First-principles data

1. SnGeS4 (P2/m): r2SCAN+rVV10 BTE-calculated LTC along the a axis at 300 K using r2SCAN 9.53 W/(m K), lattice contribution to the thermal conductivity along b at 300 K (Boltzmann transport, r2SCAN meta-GGA) 8.93 W/(m K), c-axis κ_lat at 300 K from first-principles Boltzmann transport (r²SCAN) 1.89 W/(m K), cutoff MFP giving half of the total lattice thermal conductivity at 300 K by the BTE with the r2SCAN meta-GGA 46.8 nm, isotropic average of the lattice thermal conductivity tensor at 300 K without isotopic disorder (phonon Boltzmann equation, r2SCAN meta-GGA) 6.87 W/(m K), τ_4ph⁻¹/τ_tot⁻¹ for heat-carrying modes (r2SCAN-BTE, T = 300 K) 3.8 %
2. natroxalate (Na₂C₂O₄): r²SCAN BTE-calculated LTC along the a axis at 300 K using r2SCAN 1.84 W/(m K), lattice contribution to the thermal conductivity along b at 300 K (Boltzmann transport, r2SCAN meta-GGA) 1.66 W/(m K), c-axis κ_lat at 300 K from first-principles Boltzmann transport (r²SCAN) 1.60 W/(m K), cutoff MFP giving half of the total lattice thermal conductivity at 300 K by the BTE with the r2SCAN meta-GGA 7.2 nm, isotropic average of the lattice thermal conductivity tensor at 300 K without isotopic disorder (phonon Boltzmann equation, r2SCAN meta-GGA) 1.71 W/(m K), τ_4ph⁻¹/τ_tot⁻¹ for heat-carrying modes (r2SCAN-BTE, T = 300 K) 40.6 %
3. ordered Hf₀.₂₅Ti₀.₇₅O₂ (P1̄): r²SCAN BTE-calculated LTC along the a axis at 300 K using r2SCAN 4.03 W/(m K), lattice contribution to the thermal conductivity along b at 300 K (Boltzmann transport, r2SCAN meta-GGA) 3.66 W/(m K), c-axis κ_lat at 300 K from first-principles Boltzmann transport (r²SCAN) 3.83 W/(m K), cutoff MFP giving half of the total lattice thermal conductivity at 300 K by the BTE with the r2SCAN meta-GGA 13.6 nm, isotropic average of the lattice thermal conductivity tensor at 300 K without isotopic disorder (phonon Boltzmann equation, r2SCAN meta-GGA) 3.85 W/(m K), τ_4ph⁻¹/τ_tot⁻¹ for heat-carrying modes (r2SCAN-BTE, T = 300 K) 10.0 %
4. ordered BeGeAs₁.₅P₀.₅ (C2): r²SCAN BTE-calculated LTC along the a axis at 300 K using r2SCAN 40.39 W/(m K), lattice contribution to the thermal conductivity along b at 300 K (Boltzmann transport, r2SCAN meta-GGA) 41.84 W/(m K), c-axis κ_lat at 300 K from first-principles Boltzmann transport (r²SCAN) 41.24 W/(m K), cutoff MFP giving half of the total lattice thermal conductivity at 300 K by the BTE with the r2SCAN meta-GGA 300.3 nm, isotropic average of the lattice thermal conductivity tensor at 300 K without isotopic disorder (phonon Boltzmann equation, r2SCAN meta-GGA) 44.95 W/(m K), τ_4ph⁻¹/τ_tot⁻¹ for heat-carrying modes (r2SCAN-BTE, T = 300 K) 5.0 %
5. CuSn₂As₃ (Cc): r2SCAN+rVV10 (remark: without scattering by electrons; metallic, and in good metals electrons carry most of the heat; the lattice part leaves out scattering by electrons, so may be too high) BTE-calculated LTC along the a axis at 300 K using r2SCAN 12.45 W/(m K), lattice contribution to the thermal conductivity along b at 300 K (Boltzmann transport, r2SCAN meta-GGA) 11.50 W/(m K), c-axis κ_lat at 300 K from first-principles Boltzmann transport (r²SCAN) 12.00 W/(m K), isotropic average of the lattice thermal conductivity tensor at 300 K without isotopic disorder (phonon Boltzmann equation, r2SCAN meta-GGA) 12.18 W/(m K), lattice thermal conductivity along the most conductive direction at 300 K (BTE, r2SCAN) 12.46 W/(m K)
6. wurtzite ZnSe: r²SCAN BTE-calculated LTC along the a axis at 300 K using r2SCAN 16.62 W/(m K), lattice contribution to the thermal conductivity along b at 300 K (Boltzmann transport, r2SCAN meta-GGA) 16.62 W/(m K), c-axis κ_lat at 300 K from first-principles Boltzmann transport (r²SCAN) 17.57 W/(m K), cutoff MFP giving half of the total lattice thermal conductivity at 300 K by the BTE with the r2SCAN meta-GGA 104.9 nm, isotropic average of the lattice thermal conductivity tensor at 300 K without isotopic disorder (phonon Boltzmann equation, r2SCAN meta-GGA) 17.93 W/(m K), τ_4ph⁻¹/τ_tot⁻¹ for heat-carrying modes (r2SCAN-BTE, T = 300 K) 16.5 % [expt.: ZnSe (F-43m): thermal conductivity 0.19 W/(cm K), or 19 W/(m K) (298 K)]
7. KNa₂Sb (Fm3̄m): r2SCAN+rVV10 BTE-calculated LTC along the a axis at 300 K using r2SCAN 1.49 W/(m K), lattice contribution to the thermal conductivity along b at 300 K (Boltzmann transport, r2SCAN meta-GGA) 1.49 W/(m K), c-axis κ_lat at 300 K from first-principles Boltzmann transport (r²SCAN) 1.49 W/(m K), cutoff MFP giving half of the total lattice thermal conductivity at 300 K by the BTE with the r2SCAN meta-GGA 7.0 nm, isotropic average of the lattice thermal conductivity tensor at 300 K without isotopic disorder (phonon Boltzmann equation, r2SCAN meta-GGA) 1.50 W/(m K), τ_4ph⁻¹/τ_tot⁻¹ for heat-carrying modes (r2SCAN-BTE, T = 300 K) 15.1 %
8. BaSrCe2O6 (P21/m): r²SCAN BTE-calculated LTC along the a axis at 300 K using r2SCAN 1.75 W/(m K), lattice contribution to the thermal conductivity along b at 300 K (Boltzmann transport, r2SCAN meta-GGA) 1.59 W/(m K), c-axis κ_lat at 300 K from first-principles Boltzmann transport (r²SCAN) 1.45 W/(m K), cutoff MFP giving half of the total lattice thermal conductivity at 300 K by the BTE with the r2SCAN meta-GGA 18.7 nm, isotropic average of the lattice thermal conductivity tensor at 300 K without isotopic disorder (phonon Boltzmann equation, r2SCAN meta-GGA) 1.60 W/(m K), τ_4ph⁻¹/τ_tot⁻¹ for heat-carrying modes (r2SCAN-BTE, T = 300 K) 27.4 %
9. Ba3Sn2P4 (P21/c): r2SCAN+rVV10 BTE-calculated LTC along the a axis at 300 K using r2SCAN 2.97 W/(m K), lattice contribution to the thermal conductivity along b at 300 K (Boltzmann transport, r2SCAN meta-GGA) 2.02 W/(m K), c-axis κ_lat at 300 K from first-principles Boltzmann transport (r²SCAN) 2.60 W/(m K), cutoff MFP giving half of the total lattice thermal conductivity at 300 K by the BTE with the r2SCAN meta-GGA 49.6 nm, isotropic average of the lattice thermal conductivity tensor at 300 K without isotopic disorder (phonon Boltzmann equation, r2SCAN meta-GGA) 2.49 W/(m K), τ_4ph⁻¹/τ_tot⁻¹ for heat-carrying modes (r2SCAN-BTE, T = 300 K) 5.6 %
10. defect chalcopyrite ZnGa₂Se₄: r²SCAN BTE-calculated LTC along the a axis at 300 K using r2SCAN 7.80 W/(m K), lattice contribution to the thermal conductivity along b at 300 K (Boltzmann transport, r2SCAN meta-GGA) 7.80 W/(m K), c-axis κ_lat at 300 K from first-principles Boltzmann transport (r²SCAN) 10.78 W/(m K), cutoff MFP giving half of the total lattice thermal conductivity at 300 K by the BTE with the r2SCAN meta-GGA 110.2 nm, isotropic average of the lattice thermal conductivity tensor at 300 K without isotopic disorder (phonon Boltzmann equation, r2SCAN meta-GGA) 9.07 W/(m K), τ_4ph⁻¹/τ_tot⁻¹ for heat-carrying modes (r2SCAN-BTE, T = 300 K) 7.7 %
11. BiScS₃ (R3c): r2SCAN+rVV10 BTE-calculated LTC along the a axis at 300 K using r2SCAN 2.40 W/(m K), lattice contribution to the thermal conductivity along b at 300 K (Boltzmann transport, r2SCAN meta-GGA) 2.40 W/(m K), c-axis κ_lat at 300 K from first-principles Boltzmann transport (r²SCAN) 2.99 W/(m K), cutoff MFP giving half of the total lattice thermal conductivity at 300 K by the BTE with the r2SCAN meta-GGA 60.9 nm, isotropic average of the lattice thermal conductivity tensor at 300 K without isotopic disorder (phonon Boltzmann equation, r2SCAN meta-GGA) 2.60 W/(m K), τ_4ph⁻¹/τ_tot⁻¹ for heat-carrying modes (r2SCAN-BTE, T = 300 K) 8.8 %
12. Y₂TeS₂ (Immm): r2SCAN+rVV10 BTE-calculated LTC along the a axis at 300 K using r2SCAN 5.40 W/(m K), lattice contribution to the thermal conductivity along b at 300 K (Boltzmann transport, r2SCAN meta-GGA) 5.72 W/(m K), c-axis κ_lat at 300 K from first-principles Boltzmann transport (r²SCAN) 3.62 W/(m K), cutoff MFP giving half of the total lattice thermal conductivity at 300 K by the BTE with the r2SCAN meta-GGA 22.9 nm, isotropic average of the lattice thermal conductivity tensor at 300 K without isotopic disorder (phonon Boltzmann equation, r2SCAN meta-GGA) 4.97 W/(m K), τ_4ph⁻¹/τ_tot⁻¹ for heat-carrying modes (r2SCAN-BTE, T = 300 K) 23.9 %
13. Cs₂SnSe₃ (C2/m): r2SCAN+rVV10 BTE-calculated LTC along the a axis at 300 K using r2SCAN 0.26 W/(m K), lattice contribution to the thermal conductivity along b at 300 K (Boltzmann transport, r2SCAN meta-GGA) 0.47 W/(m K), c-axis κ_lat at 300 K from first-principles Boltzmann transport (r²SCAN) 0.26 W/(m K), cutoff MFP giving half of the total lattice thermal conductivity at 300 K by the BTE with the r2SCAN meta-GGA 3.2 nm, isotropic average of the lattice thermal conductivity tensor at 300 K without isotopic disorder (phonon Boltzmann equation, r2SCAN meta-GGA) 0.36 W/(m K), τ_4ph⁻¹/τ_tot⁻¹ for heat-carrying modes (r2SCAN-BTE, T = 300 K) 31.5 %
14. NaMgSb (P4/nmm): r²SCAN BTE-calculated LTC along the a axis at 300 K using r2SCAN 2.82 W/(m K), lattice contribution to the thermal conductivity along b at 300 K (Boltzmann transport, r2SCAN meta-GGA) 2.82 W/(m K), c-axis κ_lat at 300 K from first-principles Boltzmann transport (r²SCAN) 1.66 W/(m K), cutoff MFP giving half of the total lattice thermal conductivity at 300 K by the BTE with the r2SCAN meta-GGA 18.3 nm, isotropic average of the lattice thermal conductivity tensor at 300 K without isotopic disorder (phonon Boltzmann equation, r2SCAN meta-GGA) 2.50 W/(m K), four-phonon contribution to the total scattering rate of heat-carrying phonons at 300 K (r2SCAN) 17.7 %
15. SrZrTeO₆ (P312): r²SCAN BTE-calculated LTC along the a axis at 300 K using r2SCAN 6.06 W/(m K), lattice contribution to the thermal conductivity along b at 300 K (Boltzmann transport, r2SCAN meta-GGA) 6.06 W/(m K), c-axis κ_lat at 300 K from first-principles Boltzmann transport (r²SCAN) 3.43 W/(m K), cutoff MFP giving half of the total lattice thermal conductivity at 300 K by the BTE with the r2SCAN meta-GGA 24.4 nm, isotropic average of the lattice thermal conductivity tensor at 300 K without isotopic disorder (phonon Boltzmann equation, r2SCAN meta-GGA) 5.23 W/(m K), τ_4ph⁻¹/τ_tot⁻¹ for heat-carrying modes (r2SCAN-BTE, T = 300 K) 5.5 %
16. Si₂BP (I4̄2d): r2SCAN+rVV10 BTE-calculated LTC along the a axis at 300 K using r2SCAN 163.01 W/(m K), lattice contribution to the thermal conductivity along b at 300 K (Boltzmann transport, r2SCAN meta-GGA) 163.01 W/(m K), c-axis κ_lat at 300 K from first-principles Boltzmann transport (r²SCAN) 165.25 W/(m K), cutoff MFP giving half of the total lattice thermal conductivity at 300 K by the BTE with the r2SCAN meta-GGA 470.3 nm, isotropic average of the lattice thermal conductivity tensor at 300 K without isotopic disorder (phonon Boltzmann equation, r2SCAN meta-GGA) 174.73 W/(m K), τ_4ph⁻¹/τ_tot⁻¹ for heat-carrying modes (r2SCAN-BTE, T = 300 K) 4.0 %
17. W₃TeO₁₂ (P1): r²SCAN BTE-calculated LTC along the a axis at 300 K using r2SCAN 10.85 W/(m K), lattice contribution to the thermal conductivity along b at 300 K (Boltzmann transport, r2SCAN meta-GGA) 11.74 W/(m K), c-axis κ_lat at 300 K from first-principles Boltzmann transport (r²SCAN) 10.45 W/(m K), cutoff MFP giving half of the total lattice thermal conductivity at 300 K by the BTE with the r2SCAN meta-GGA 26.6 nm, isotropic average of the lattice thermal conductivity tensor at 300 K without isotopic disorder (phonon Boltzmann equation, r2SCAN meta-GGA) 11.04 W/(m K), τ_4ph⁻¹/τ_tot⁻¹ for heat-carrying modes (r2SCAN-BTE, T = 300 K) 4.4 %
18. CaMg₃SiN₄ (I4₁/a): r²SCAN BTE-calculated LTC along the a axis at 300 K using r2SCAN 4.94 W/(m K), lattice contribution to the thermal conductivity along b at 300 K (Boltzmann transport, r2SCAN meta-GGA) 4.94 W/(m K), c-axis κ_lat at 300 K from first-principles Boltzmann transport (r²SCAN) 4.39 W/(m K), cutoff MFP giving half of the total lattice thermal conductivity at 300 K by the BTE with the r2SCAN meta-GGA 50.1 nm, isotropic average of the lattice thermal conductivity tensor at 300 K without isotopic disorder (phonon Boltzmann equation, r2SCAN meta-GGA) 4.79 W/(m K), τ_4ph⁻¹/τ_tot⁻¹ for heat-carrying modes (r2SCAN-BTE, T = 300 K) 5.6 %
19. Zn3Te2Se (Cc): r2SCAN+rVV10 BTE-calculated LTC along the a axis at 300 K using r2SCAN 11.12 W/(m K), lattice contribution to the thermal conductivity along b at 300 K (Boltzmann transport, r2SCAN meta-GGA) 10.03 W/(m K), c-axis κ_lat at 300 K from first-principles Boltzmann transport (r²SCAN) 11.31 W/(m K), cutoff MFP giving half of the total lattice thermal conductivity at 300 K by the BTE with the r2SCAN meta-GGA 147.2 nm, isotropic average of the lattice thermal conductivity tensor at 300 K without isotopic disorder (phonon Boltzmann equation, r2SCAN meta-GGA) 11.08 W/(m K), τ_4ph⁻¹/τ_tot⁻¹ for heat-carrying modes (r2SCAN-BTE, T = 300 K) 15.0 %
20. ZrSnSe₄ (Imm2): r2SCAN+rVV10 BTE-calculated LTC along the a axis at 300 K using r2SCAN 5.20 W/(m K), lattice contribution to the thermal conductivity along b at 300 K (Boltzmann transport, r2SCAN meta-GGA) 3.11 W/(m K), c-axis κ_lat at 300 K from first-principles Boltzmann transport (r²SCAN) 0.86 W/(m K), cutoff MFP giving half of the total lattice thermal conductivity at 300 K by the BTE with the r2SCAN meta-GGA 30.0 nm, isotropic average of the lattice thermal conductivity tensor at 300 K without isotopic disorder (phonon Boltzmann equation, r2SCAN meta-GGA) 3.09 W/(m K), τ_4ph⁻¹/τ_tot⁻¹ for heat-carrying modes (r2SCAN-BTE, T = 300 K) 11.0 %
21. ZnInAsTe (R3m): r2SCAN+rVV10 BTE-calculated LTC along the a axis at 300 K using r2SCAN 13.22 W/(m K), lattice contribution to the thermal conductivity along b at 300 K (Boltzmann transport, r2SCAN meta-GGA) 13.22 W/(m K), c-axis κ_lat at 300 K from first-principles Boltzmann transport (r²SCAN) 10.54 W/(m K), cutoff MFP giving half of the total lattice thermal conductivity at 300 K by the BTE with the r2SCAN meta-GGA 198.7 nm, isotropic average of the lattice thermal conductivity tensor at 300 K without isotopic disorder (phonon Boltzmann equation, r2SCAN meta-GGA) 12.51 W/(m K), τ_4ph⁻¹/τ_tot⁻¹ for heat-carrying modes (r2SCAN-BTE, T = 300 K) 15.2 %
22. VO₂(B) (C2/m): r²SCAN (remark: without scattering by electrons or spins) BTE-calculated LTC along the a axis at 300 K using r2SCAN 7.65 W/(m K), lattice contribution to the thermal conductivity along b at 300 K (Boltzmann transport, r2SCAN meta-GGA) 9.90 W/(m K), c-axis κ_lat at 300 K from first-principles Boltzmann transport (r²SCAN) 7.34 W/(m K), isotropic average of the lattice thermal conductivity tensor at 300 K without isotopic disorder (phonon Boltzmann equation, r2SCAN meta-GGA) 8.32 W/(m K), lattice thermal conductivity along the most conductive direction at 300 K (BTE, r2SCAN) 9.90 W/(m K) [expt.: VO2 (P21/c): thermal conductivity 3.5 W/(m K) (polycrystal, 99% dense, 295 K, laser flash)]
23. SrMo₂O₄(AsO₄)₂ (P2₁/c): r²SCAN BTE-calculated LTC along the a axis at 300 K using r2SCAN 2.27 W/(m K), lattice contribution to the thermal conductivity along b at 300 K (Boltzmann transport, r2SCAN meta-GGA) 1.13 W/(m K), c-axis κ_lat at 300 K from first-principles Boltzmann transport (r²SCAN) 1.48 W/(m K), cutoff MFP giving half of the total lattice thermal conductivity at 300 K by the BTE with the r2SCAN meta-GGA 6.0 nm, isotropic average of the lattice thermal conductivity tensor at 300 K without isotopic disorder (phonon Boltzmann equation, r2SCAN meta-GGA) 1.63 W/(m K), τ_4ph⁻¹/τ_tot⁻¹ for heat-carrying modes (r2SCAN-BTE, T = 300 K) 11.6 %
24. Ca2Ti3O8 (C2/m): r²SCAN BTE-calculated LTC along the a axis at 300 K using r2SCAN 2.88 W/(m K), lattice contribution to the thermal conductivity along b at 300 K (Boltzmann transport, r2SCAN meta-GGA) 3.06 W/(m K), c-axis κ_lat at 300 K from first-principles Boltzmann transport (r²SCAN) 3.33 W/(m K), cutoff MFP giving half of the total lattice thermal conductivity at 300 K by the BTE with the r2SCAN meta-GGA 16.3 nm, isotropic average of the lattice thermal conductivity tensor at 300 K without isotopic disorder (phonon Boltzmann equation, r2SCAN meta-GGA) 3.06 W/(m K), τ_4ph⁻¹/τ_tot⁻¹ for heat-carrying modes (r2SCAN-BTE, T = 300 K) 21.0 %